Computed values

Compound  Space group  System  measured  Theory  Remark  Result
silver thiogallate (AgGaS2)  Pmn21, No. 31  (010) slab, 15.8 Å film  -  r2SCAN+D3(BJ)  doubtful: it includes the strain energy of another functional's geometry  specific surface energy 0.45 J/m2
RhNbSe2Te2  Pm  Sb substituting for Se (next to 2 Nb and 1 Rh), 1 in 8  -  PET-OMat-S (machine-learned potential)  doubtful: it includes the strain energy of another functional's geometry  energy of substitution 1.34 eV
Cu2SSe3SiZn  P1, No. 1  neutral Cu-on-Se antisite (CuSe) (site 2 of 2), 40-atom cell  -  hybrid DFT (HSE06)  doubtful  calculated largest energy gap near the Fermi level 0.984 eV
Ta2NbO6  P42/mnm  Sc substituting for Nb, 1 in 4  -  DFT (r2SCAN)  -  DOS within ~0.4 eV of EF 0.314 states/eV per atom
(010)-oriented Nb3Ti7 surface  C2/m, No. 12  9.2 Å film  -  hybrid DFT (HSE06)  doubtful: it includes the strain energy of another functional's geometry  specific surface energy 2.05 J/m2
BrFILa  R3m, No. 160  I-site S (SI), 1 in 7  -  DFT (LDA)  -  net magnetic moment of the simulation cell (spin only) 0.985 μB; highest spin moment of any atom 0.478 μB
2H delafossite silver aluminum oxide  -  -  AgAlO2 (Pna21): band gap = 2.95 eV (powder)  optPBE-vdW  -  calculated largest energy gap near the Fermi level 1.510 eV; calculated energy gap between occupied and unoccupied states 1.510 eV
(100)-oriented GaPtZr4 surface  I422, No. 97  10.0 Å film  -  rev-vdW-DF2  -  calculated electronic band gap 0.00 eV
ordered Hg0.2Zn0.8S0.4Te0.6  Cm, No. 8  Zn-site Sb (SbZn) (site 1 of 4), 1 in 12  -  hybrid DFT (HSE06)  -  calculated largest energy gap near the Fermi level 0.695 eV; calculated energy gap between occupied and unoccupied states 0.000 eV; net magnetic moment of the simulation cell (spin only) 1 μB; highest spin moment of any atom 0.288 μB
IrNiCuAlGa2  I4mm  -  -  SevenNet-0 (machine-learned potential)  doubtful: it relaxed to a cell whose proportions differ from the given one's by over 8%  ΔHf -0.39 eV atom⁻¹
L12 Pd3Ti  -  Ti-site Cd (CdTi), 1 in 8  -  DFT-PBEsol  -  DOS within ~0.4 eV of EF 0.330 states/eV per atom
thallium oxychloride (TlOCl)  -  Cl-site I (ICl) in a sheet, 1 in 8  -  WC  doubtful  ionization potential (IP) 7.12 eV